We ran DFT (r2SCAN) on low-temperature Mn4Al11 and found that its average volume per atom is 14.2 Å³ per atom. Measurements on Mn4Al11 (P-1) find a volume of 14.45 Å³/atom (diffraction).
When La2ZrO5 (C2/c, No. 15) (nonmagnetic calculation) is calculated with DFT (r2SCAN), the average volume per atom is 15.3 Å³ per atom.
When MgCd2O3 (Cmcm, No. 63) is calculated with DFT (r2SCAN), the average volume per atom is 13.9 Å³ per atom.
When ScZrNi2Sn2 (R3m, No. 160) is calculated with DFT (r2SCAN), the average volume per atom is 19.2 Å³ per atom.
When GeSb12O20 (I23, No. 197) is calculated with DFT (r2SCAN), the average volume per atom is 15.0 Å³ per atom.
When Pa2Pt (Fmmm, No. 69) is calculated with DFT (r2SCAN), the average volume per atom is 22.7 Å³ per atom.
We ran DFT (r2SCAN) on TaFeB (P-62m, No. 189) and found that its average volume per atom is 11.0 Å³ per atom.
We ran DFT (r2SCAN) on YPt2Au3 (Imm2, No. 44) and found that its average volume per atom is 18.6 Å³ per atom.
When SrMnSb2 (P4/nmm, No. 129) is calculated with DFT (r2SCAN), the average volume per atom is 28.5 Å³ per atom.
When B2 MnHg is calculated with DFT (r2SCAN), the average volume per atom is 18.2 Å³ per atom. When it is measured, the volume is 18.38 Å³/atom (diffraction).
When Sc4GaS3 (P6_3/mmc, No. 194) is calculated with DFT (r2SCAN), the average volume per atom is 18.6 Å³ per atom.
When Sc4ZnS2 (Cmcm, No. 63) is calculated with DFT (PBEsol), the average volume per atom is 18.9 Å³ per atom.